Computed values

compound & space group & case & functional & result & experimental value \\
\hline
CoNi3B2 & Fmm2 & -0.75% equibiaxial strain in (001) & DFT (LDA) & electronic DOS in a window of about ±0.2 eV centered on the Fermi energy 0.787 states/eV per atom; spin polarization near EF -12.81 %; maximum local spin moment 0.396 μ_B & - \\
W & - & - & DFT-r2SCAN & electronic DOS in a window of about ±0.2 eV centered on the Fermi energy 0.392 states/eV per atom; average Fermi velocity 8.519 10⁵ m/s; Drude ħω_p (rms average over x, y and z) 7.459 eV; (ρλ)_avg over directions 8.948 10⁻¹⁶ Ω m² & plasma energy = 6.2 eV (295 K, Drude fit); W (Im-3m): product of resistivity and mean free path = 10.1 10⁻¹⁶ Ω m² (film, by Fuchs' model, Fuchs-Sondheimer fit of resistivity against thickness) \\
Ti2W5 & Fmmm & +1.5% uniaxial strain parallel to [001] & DFT-PBEsol & electronic DOS in a window of about ±0.2 eV centered on the Fermi energy 0.899 states/eV per atom; energy difference ΔE with respect to the unstrained lattice 2.883 meV/atom; uniaxial tensile stress (negative in compression) 4.115 GPa & - \\
Sn2Cd2SSe3 & Pm & P = 2 GPa & rev-vdW-DF2 & electronic DOS in a window of about ±0.2 eV centered on the Fermi energy 0.115 states/eV per atom & - \\
LiBiSe3 & R-3c & - & PBEsol+D3 & electronic DOS in a window of about ±0.2 eV centered on the Fermi energy 0.608 states/eV per atom & - \\
SnPtTe4 & P-3m1 & - & LDA+SOC & electronic DOS in a window of about ±0.2 eV centered on the Fermi energy 0.511 states/eV per atom & - \\
Fe2CoNi & Cm & P = 2.5 GPa & DFT-PBEsol & electronic DOS in a window of about ±0.2 eV centered on the Fermi energy 0.922 states/eV per atom; average Fermi velocity 2.600 10⁵ m/s; spin polarization near EF -57.45 %; maximum local spin moment 2.568 μ_B & - \\
Mg3Ir & P6_3/mmc & (0001) biaxial strain, ε∥ = +4.5%, ε⊥ = 0 & DFT-PBE & electronic DOS in a window of about ±0.2 eV centered on the Fermi energy 0.364 states/eV per atom & - \\